Task: estimate the DFT (PBE) result for orthorhombic Ag8SiS6 (remark: it relaxed far from the starting structure).
Answer: lattice constant a 15.179 Å, lattice constant b 7.596 Å and lattice constant c 10.692 Å
Measurements on it find a = 15.024, b = 7.428, c = 10.533 Å (diffraction, on the paper's own axes).